According to r2SCAN+U, InMoO4 (Cmmm) has an E_form of -1.96 eV atom⁻¹. According to DFT (r2SCAN), Ca3(BO3)P (P63/mmc) has an E_form of -2.60 eV atom⁻¹. At the B3LYP level, scheelite-type barium tungsten oxide shows an E_form of -2.91 eV atom⁻¹. In experiments on it, the formation enthalpy is -407.7 kcal/mol, or -2.947 eV/atom (298 K). At the DFT (r2SCAN) level, Ca3Pb2O7 (Cmc21) shows an E_form of -2.15 eV atom⁻¹. At the r2SCAN+rVV10 level, GaSn2Bi (R3m) shows an E_form of 0.02 eV atom⁻¹. At the r2SCAN+rVV10 level, MgAl2Se2S2 (R-3m) shows an E_form of -1.28 eV atom⁻¹. At the DFT (r2SCAN) level, Zr4Cd2O (C2/m) shows an E_form of -0.88 eV atom⁻¹. At the r2SCAN+rVV10 level, Na3GdI3Br3 (R3) shows an E_form of -1.70 eV atom⁻¹. According to DFT (r2SCAN), Ca3H5Cl (Cmcm) has an E_form of -1.01 eV atom⁻¹. According to r2SCAN+rVV10, Ca16LuBi31O64 (Cm) has an E_form of -1.95 eV atom⁻¹. At the DFT (r2SCAN) level, cubic sodium tungsten bronze Na3W4O12 (Im-3) shows an E_form of -2.33 eV atom⁻¹. At the revTPSS level, Ti4MoC5 (R-3m) shows an E_form of -0.80 eV atom⁻¹. At the DFT (r2SCAN) level, Sc5TaC4 (C2) shows an E_form of -0.67 eV atom⁻¹. According to hybrid DFT (HSE06), Bi16O16(CO3)(SO3)7 (P1) has an E_form of -1.21 eV atom⁻¹. According to DFT (r2SCAN), SrZrN2 (R-3m) has an E_form of -1.56 eV atom⁻¹. At the r2SCANh level, SrMg8Cd7O16 (P-1) shows an E_form of -2.15 eV atom⁻¹. At the DFT (r2SCAN) level, Fe2CuGe2 (Pmma) shows an E_form of 0.01 eV atom⁻¹. According to hybrid DFT (HSE06), ZrV4O12 (C2) has an E_form of -2.57 eV atom⁻¹. According to DFT (r2SCAN), Zr5Sb3Se (P63/mcm) has an E_form of -0.96 eV atom⁻¹. At the DFT (r2SCAN) level, Na4SiO4 (P-1) shows an E_form of -2.28 eV atom⁻¹. Experiment gives it a formation enthalpy of -2100 kJ/mol (298 K, Kubaschewski's thermochemical tables). According to DFT (r2SCAN), Bi15ScO24 (Pm) has an E_form of -1.40 eV atom⁻¹. According to DFT (r2SCAN), Ni2Se (Cmcm) has an E_form of -0.19 eV atom⁻¹. At the hybrid DFT (HSE06) level, Ti3Sb4O12 (Ccc2) shows an E_form of -2.11 eV atom⁻¹. According to DFT (r2SCAN), Ir3InGa2 (P-3m1) has an E_form of -0.27 eV atom⁻¹. At the DFT (r2SCAN) level, CaNi47Cu16 (I4/mmm) shows an E_form of 0.08 eV atom⁻¹. According to DFT (r2SCAN), HfSnO4 (P2/c) has an E_form of -2.82 eV atom⁻¹. According to r2SCAN0, Y11RuF36 (P1) has an E_form of -4.36 eV atom⁻¹. At the DFT (r2SCAN) level, NiAs-type zirconium monotelluride (P63/mmc) shows an E_form of -0.96 eV atom⁻¹. According to DFT (r2SCAN), Sc12Co6In (Im-3) has an E_form of -0.22 eV atom⁻¹. According to hybrid DFT (HSE06), Ba15Zr4Ti12SnO48 (Cm) (spin polarisation off) has an E_form of -3.21 eV atom⁻¹. At the DFT (r2SCAN) level, dimagnesium titanate (P4122) shows an E_form of -3.18 eV atom⁻¹. As measured, Mg2TiO4 (alloy, Fd-3m) has a formation enthalpy of -2163 kJ/mol (298 K, quoted from thermochemical tables). At the DFT (r2SCAN) level, BaAu11In (C2/m) shows an E_form of -0.25 eV atom⁻¹.